First-principles data

In the lab, unstrained Pb2ScNbO6 (alloy, Pm-3m) shows a band gap of 3.2 eV (optical absorption edge). DFT-LDA gives Pb2ScNbO6 (#123) (lattice parameters set to Ba2ScNbO6 values) a calculated band gap of 1.51 eV.
As measured, C (diamond, Fd-3m) has a band gap of 5.47 eV (undoped). GW (G0W0 from PBE) gives C (Fd-3m) (-1.5% uniaxial strain along [110], other dimensions held) a calculated band gap of 5.31 eV.
HSE predicts that Sr3AsSb (#221) (at a pressure of 0.5 GPa) has a calculated band gap of 0.83 eV.
optB88-vdW predicts that InTaSe4 (#187) (at a pressure of 2 GPa) has a calculated band gap of 0.00 eV.
PBE0 gives GeSiC2 (P3m1) a calculated band gap of 3.33 eV.
r²SCAN gives ZrSn3S8 (#166) a calculated band gap of 0.99 eV.
Experiment gives unstrained TlI (Cmcm) a band gap of 2.79 eV. GGA-PBE predicts that TlI (#225) ((001) plane strained biaxially by +1%, remaining dimensions unchanged) has a calculated band gap of 2.27 eV.
GW (G0W0 from PBE) predicts that ordered Sc0.5Al0.5N (#123) has a calculated band gap of 1.92 eV.
GW (G0W0 from PBE) gives MgCdZnTe3 (#156) a calculated band gap of 1.85 eV.
SCAN predicts that AuPSn2O6 (#25) has a calculated band gap of 0.60 eV.
HSE06@PBE predicts that Si2GeO6 (#21) (under biaxial strain of -2% in the (001) plane) has a calculated band gap of 6.68 eV.
Measurements on unstrained CdP4 (P21/c) find a band gap of 0.91 eV. HSE gives CdP4 (#14) (+2.25% strain applied along the [001] axis) a calculated band gap of 0.97 eV.
HSE gives Hg2TeS (P-4m2) (on the lattice of Cd2TeS) a calculated band gap of 0.00 eV.
GGA-PBE gives HfWO5 (Pmn21) a calculated band gap of 1.13 eV.
r2SCAN+rVV10 predicts that MoTe4Br (#2) (at a pressure of 2 GPa) has a calculated band gap of 0.81 eV.
r²SCAN predicts that BaSrP4O12 (#10) has a calculated band gap of 5.84 eV.
When unstrained CuGaO2 (delafossite) is measured, the optical gap is 3.6 eV (direct absorption edge). GW (G0W0 from PBEsol) predicts that 2H-CuGaO2 (#194) (under biaxial strain of +1.6% in the (0001) plane) has a calculated band gap of 1.81 eV.
RPBE gives spinel Co3S4 (under biaxial strain of +1.5% in the (110) plane) a calculated band gap of 0.00 eV.
GGA-PBE gives WTiO4 (#65) (-3% strain along [100], no Poisson relaxation) a calculated band gap of 0.00 eV.
GGA-PBE gives BeCd3S2Se2 (#156) a calculated band gap of 0.97 eV.
r²SCAN gives CdScS2Cl (#10) a calculated band gap of 1.22 eV.
AM05 gives Ru2PtNiGe4 (Pm) (+1.6% biaxial strain in the (001) plane) a calculated band gap of 0.00 eV.
HSE gives spinel MgRh2O4 a calculated band gap of 3.15 eV.
When unstrained CdCr2S4 (Fd-3m) is measured, the optical gap is 1.57 eV (optical absorption edge at room temperature). HSEsol predicts that spinel CdCr2S4 (#227) (lattice parameters set to MnCr2S4 values) (remark: doubtful: the step to a band edge, which was taken from another method's bands, may not hold here) has a calculated band gap of 1.58 eV.